Ba2RhPdSn4 (Amm2) (at 3 GPa) was studied in PET-OMat-S (machine-learned potential), where its V/N equals 26 Å^3/atom.
C7H5Br2NO2 (P-1) (-2% uniaxial strain along [001]) was studied in r²SCAN+D3(BJ), where its hole effective mass m_h* harmonically averaged over directions equals 2.779 m_0.
Within PBEsol, monoclinic Co₂Ni₈Rh (C2/m) is found to have a density of states N(E) averaged over approximately E_F ± 0.4 eV of 1.343 states/eV per atom, a spin polarization near E_F of -52.90 % and a highest spin magnetic moment among all atomic sites of 1.727 μB.
orthorhombic AlGaTe₃ (Cmc2₁) was studied in HSE12, where its calculated direct gap E_g,dir equals 1.698 eV and its median energy of optical excitations equals 4.898 eV.
tetragonal PdTa (P4/nmm) (+3% biaxial strain in the (001) plane, other dimensions held) was studied in OFR2, where its density of states N(E) averaged over approximately E_F ± 0.2 eV equals 0.573 states/eV per atom, its mean Fermi velocity ⟨v_F⟩ equals 4.301 10⁵ m/s, its energy difference ΔE with respect to the unstrained lattice equals 42.25 meV atom⁻¹ and its average of the two in-plane principal stresses (tension taken as positive) equals 13.15 GPa.
In the lab, IrGe (Pnma) shows a formation enthalpy of -66.2 kJ/mol (by direct synthesis calorimetry). Within MACE-MPA-0 (machine-learned potential), IrGe (P213) is found to have an E_f of -0.2 eV per atom.
Within r²SCAN, rosiaite (lead metaantimonate) (-4.5% biaxial strain in the (0001) plane) is found to have a hole effective mass m_h* harmonically averaged over directions of 0.612 m_0, an energy difference ΔE with respect to the unstrained lattice of 56.96 meV atom⁻¹ and an average of the two in-plane principal stresses (tension taken as positive) of -13.95 GPa.
Within r²SCAN, orthorhombic BNiTa (Cmcm) is found to have an a-axis lattice constant of 3.265 angstrom, a lattice parameter b of 13.21 angstrom, a lattice parameter c of 3.053 angstrom, a volumetric mass density of 12.63 g/cm³, a mean nearest-neighbour (NN) spacing of 2.136 angstrom and a minimum distance from B to its nearest neighbors of 1.791 angstrom.
RePd5 (Cmmm) (+1.2% biaxial strain in the (001) plane) was studied in optPBE-vdW, where its V/N equals 15 Å^3/atom.
tetragonal Ba₄BiBrTe₂ (I4/mmm) was studied in PET-OMAD-S+D3(BJ) (machine-learned potential), where its V/N equals 40 Å^3/atom.
Within r²SCAN0, Pb2STe (P-1) is found to have a calculated energy band gap of 1.8 eV.
triclinic Au₃Co₄CuNi₂Pt₆ (P1) was studied in LDA, where its density of states N(E) averaged over approximately E_F ± 0.4 eV equals 0.997 states/eV per atom, its spin polarization near E_F equals -52.14 % and its highest spin magnetic moment among all atomic sites equals 1.844 μB.
Within LDA, BF2 (Fm-3m) is found to have a density of states N(E) averaged over approximately E_F ± 0.2 eV of 0.728 states/eV per atom and a mean Fermi velocity ⟨v_F⟩ of 2.006 10⁵ m/s.
monoclinic Al₂AsGe₂PSr₄ (Pm) was studied in HSE06, where its calculated direct gap E_g,dir equals 1.089 eV and its median energy of optical excitations equals 2.975 eV.
Within PBEsol, trigonal AgAl₃Ti (P3m1) (at 20 GPa) is found to have a density of states N(E) averaged over approximately E_F ± 0.2 eV of 0.563 states/eV per atom.
Within r²SCAN, orthorhombic As₄Ru (C222₁) is found to have an E_f of -0.2 eV per atom.
monoclinic GdGe₂Ru (P2₁/m) was studied in MACE-MPA-0 (machine-learned potential), where its K_0 equals 106 GPa.
Cd5ZnS2Te4 (Cm) was studied in HSE06, where its a-axis lattice constant equals 22.89 angstrom, its lattice parameter b equals 4.432 angstrom, its lattice parameter c equals 7.707 angstrom, its volumetric mass density equals 5.420 g/cm³, its mean nearest-neighbour (NN) spacing equals 2.619 angstrom and its interaxial angle β in the conventional cell equals 109.6 deg.
Within HSE06, tetragonal Pt₃ReSc₂Si₄ (P-4m2) is found to have a calculated energy band gap of 0.0 eV.
rhombohedral LaMg₂O₆Ta (R-3) (at 5 GPa) was studied in r²SCAN, where its a-axis lattice constant equals 5.521 angstrom, its lattice parameter c equals 14.17 angstrom, its volumetric mass density equals 6.183 g/cm³, its mean nearest-neighbour (NN) spacing equals 2.028 angstrom, its minimum distance from La to its nearest neighbors equals 2.392 angstrom and its maximum first-shell La–neighbour separation r_max equals 2.392 angstrom.
Within r²SCAN, monoclinic AgCa₂S₄Sb (P2/m) is found to have an a-axis lattice constant of 6.832 angstrom, a lattice parameter b of 4.006 angstrom, a lattice parameter c of 6.945 angstrom, a volumetric mass density of 4.059 g/cm³ and a mean nearest-neighbour (NN) spacing of 2.789 angstrom.
Within HSE06+D3(BJ), triclinic C₆H₃F₅O₃Se (P-1) (at 0.5 GPa) is found to have a wavenumber of the lowest-lying optical phonon at the Brillouin zone centre (negative if imaginary) of 19.18 cm-1.
tetragonal Al₃Ga₂N₅ (I-4m2) was studied in optPBE-vdW, where its hole effective mass m_h* harmonically averaged over directions equals 0.634 m_0.
monoclinic CdCl₂Mg (C2/m) was studied in optB86b-vdW, where its K_0 equals 16 GPa.
orthorhombic CoCu₃Ni₄ (Cmm2) was studied in EAM (force field) (remark: without LO-TO splitting), where its highest Γ-point phonon frequency equals 309 cm-1.
Within LDA, cubic CoMgMn₂ (F-43m) (remark: not the ground state; doubtful) is found to have a V/N of 11 Å^3/atom.
rhombohedral Ag₂S₃ (R-3m) was studied in LDA, where its calculated energy band gap equals 0.0 eV.
Within HSE06, rhombohedral Cd₂SSe (R-3m) is found to have a calculated energy band gap of 0.6 eV.
hexagonal Al₃Co₂W₃ (P-62m) (on the lattice of Ti3Co2Al3) was studied in r²SCAN, where its mean nearest-neighbour (NN) spacing equals 2.560 angstrom and its mean bond length between the W site and its 12 nearest neighbours equals 2.729 angstrom.
C22H12N2O2S (P-1) was studied in rev-vdW-DF2, where its calculated energy band gap equals 1.0 eV.
Within PBEsol, Nb5Cr (Cmmm) is found to have a density of states N(E) averaged over approximately E_F ± 0.2 eV of 1.271 states/eV per atom.
orthorhombic Mn₇Ni (Pmmm) was studied in r²SCAN (remark: doubtful), where its density of states N(E) averaged over approximately E_F ± 0.2 eV equals 0.912 states/eV per atom, its spin polarization near E_F equals -4.50 % and its highest spin magnetic moment among all atomic sites equals 2.772 μB.